Calculated properties

| Compound | Symmetry | System | Theory | Result | experimental value |
|---|---|---|---|---|---|
| ordered Ge₀.₁₂₅Si₀.₈₇₅ | Cm | - | DFT-r2SCAN | volume 20 Å3/atom | - |
| Ta₃SiC | Cmcm | - | vdW-DF | calculated E_gap 0.0 eV | - |
| TiW₃S₄Se₄ | P3m1 | - | DFT-r2SCAN | electronic DOS in a window of about ±0.4 eV centered on the Fermi energy 0.124 states/eV per atom | - |
| N | Immm | pressure: 1.5 GPa | r2SCAN+D3(BJ) | volume 16 Å3/atom | - |
| GaSiO3 | P-31m | +1.5% shear strain between [1-100] and [0001] | BLYP | calculated E_gap 3.1 eV | - |
| rock salt PbS | - | - | PET-MAD-S 1.6 (machine-learned potential) | volume 27 Å3/atom | volume = 26.15 Å³/atom (diffraction) |
| NbSnS₂Se₂ | P3̄m1 | - | rVV10 | volume 23 Å3/atom | - |
| magnesium tin oxide (MgSnO₂) | Imma | - | r2SCAN+D3(BJ) | volume 16 Å3/atom | - |
| TlNO2 | P3121 | +2.4% biaxial strain in the (0001) plane | SG4 | E_strain 1.377 meV atom⁻¹; mean biaxial stress (tension positive) 0.828 GPa | - |
| CrTa4NbC6 | P2/m | - | DFT-PBEsol | polycrystalline longitudinal sound velocity 6.980 km s⁻¹; v_t (polycrystal) 4.154 km s⁻¹; Debye temperature from elastic wave velocities 623.0 K | - |
| cesium potassium mercury antimonide (Cs₂K₂HgSb₂) | R3̄m | - | DFT-PBEsol | lowest zone-centre optic mode frequency (negative when imaginary) 20.94 cm⁻¹ | - |
| manganese oxide (MnO) | R3̄m | ε_biax = -2.4% in the (0001) plane | DFT-r2SCAN | highest Γ-point phonon frequency of the simulation cell 498.8 cm⁻¹; maximum local spin moment 4.433 μB; E_strain 11.50 meV atom⁻¹; mean biaxial stress (tension positive) -7.682 GPa | unstrained MnO (NaCl type, rhombohedrally distorted, R-3m): ordered moment = 4.7 μB (for Mn) |